crystal; space group; system; theory; result; measured
vacancy-ordered double perovskite Rb2TeCl6; Fm-3m; -; DFT-PBE; "unit-cell edge length a 10.57 Å; D_calc 2.876 g/cm³; ⟨dNN⟩ 2.833 Å"; a = 10.25 Å (K2PtCl6 type (J1_1)), density 3.146 g/cm³
tetragonal PbTiO3; P4mm; +3.6% uniaxial strain along [001]; SevenNet-l3i5 (machine-learned potential); "E_strained − E_unstrained 1.904 meV per atom; applied uniaxial stress (σ > 0 for tension) 1.236 GPa"; -
YInGa₄N₆; Cm; -; DFT-PBE; "minimum first-shell distance around Y 2.258 Å; longest Y–neighbour distance in the first coordination sphere 2.328 Å"; -
Cd3Zn2S3Se2; R3m; -3% uniaxial strain along [1-100]; PET-OMAD-S (machine-learned potential); "E_strained − E_unstrained 3.852 meV per atom; applied uniaxial stress (σ > 0 for tension) -1.670 GPa"; -
CsCl-type CsI; Pm-3m; -; MS2; volume per atom 49.1 A^3/atom; volume 47.62 Å³/atom (diffraction)
BaLi₂; P6/mmm; -; PBE+D3; volume per atom 37.8 A^3/atom; -
CuAu-ordered silver indium selenide; -; +3% (110) biaxial strain; DFT-PBEsol; "E_strained − E_unstrained 5.384 meV per atom; mean biaxial stress (tension positive) 1.101 GPa"; -
B19′ NiTi; -; (010) in-plane biaxial strain of -4.5%, no out-of-plane cell relaxation; DFT-PBE; "DOS within ~0.2 eV of EF 0.704 states/eV per atom; average Fermi velocity 2.040 10⁵ m/s; E_strained − E_unstrained 63.18 meV per atom; mean biaxial stress (tension positive) -18.14 GPa"; -
Al2O3; R-3; +1.6% biaxial strain in the (0001) plane; GW (G0W0 from PBEsol); calculated Eg (direct) 7.992 eV; unstrained Al2O3 (α, R-3c): band gap 8.8 eV (300 K)
TiW₂NbO₈; Cmm2; -; DFT-PBE; formation energy -2.32 eV/atom; -
niobium phosphide (NbP); I4₁md; -; PET-OMat-S (machine-learned potential); volume per atom 16.2 A^3/atom; -
RbCuO; I4/mmm; started as I-4m2; DFT-PBEsol; formation energy -0.93 eV/atom; -